How well do first-principles methods describe C14H10CoN8O2 (C2/m)?

### Volume
| source | value | notes |
|---|---|---|
| r2SCAN+rVV10 | 11.05 Å³/atom | calculated |
| expt. | 11.43 Å³/atom | 293 K, diffraction |